Computed values

formula; space group; case; observed; method; remark; result
Zn2Ni4TiGe; #123; -; -; HSE06 hybrid DFT; -; formation energy -0.31 eV/atom
SnRe3S4Te4; #160; -; -; r2SCAN meta-GGA; -; "lattice constant a 7.079 Å; lattice constant c 20.70 Å; density 7.297 g/cm³; mean distance to the nearest neighbour 2.512 Å"
C5H4O3; P21/c; at 4 GPa; C5H4O3 (P21/c): a = 5.189, b = 5.886, c = 16.223 Å (293 K, on the paper's own axes); HSE06+D3; -; "lattice constant a 4.846 Å; lattice constant b 5.528 Å; lattice constant c 14.85 Å; density 1.877 g/cm³; mean distance to the nearest neighbour 1.138 Å; shortest distance from C to its first shell of neighbours 1.072 Å"
MnSrP; #129; external pressure of 3 GPa; -; HSE06 hybrid DFT; doubtful: the cell isn't fully relaxed; theoretical band gap 0.00 eV
NbMoPtAl5; Pmm2; -; -; DFT (PBEsol); -; theoretical band gap 0.00 eV
Zn2GeTe4; #121; -; -; PET-OMAD-S (machine-learned potential); without LO-TO splitting; highest zone-center phonon frequency 219 cm-1
PtIr6; #12; -; -; MS1; -; volume 14.0 Å³/atom
Ag2Ca3AsP3; #8; -; -; r2SCAN meta-GGA; -; mean distance from the Ag site to its 4 nearest neighbours 2.578 Å
CaSr5O6; #12; (010) plane strained biaxially by -1%; -; r2SCAN meta-GGA; -; "energy relative to the unstrained cell 2.300 meV/atom; mean in-plane stress, positive in tension -2.044 GPa"
Rb3RhH6; Fm-3m; at 3 GPa; -; AK13; -; "onset of strong absorption (10 per μm) 5.568 eV; reflectance at 589 nm 7.654 %; refractive index at 589 nm 1.765; extinction coefficient at 589 nm 0.000; refractive index at 193 nm 1.704; extinction coefficient at 193 nm 1.381"
TiZnF6; #163; -; -; OFR2; -; volume 12.1 Å³/atom
Pd12W; #204; -; -; r2SCAN meta-GGA; -; "density of states within about 0.4 eV of the Fermi level 1.073 states/eV per atom; shear modulus (Hill average) 52.90 GPa; Young's modulus (Hill average) 144.2 GPa; elastic constant C11 258.3 GPa; elastic constant C12 133.1 GPa; elastic constant C44 47.28 GPa"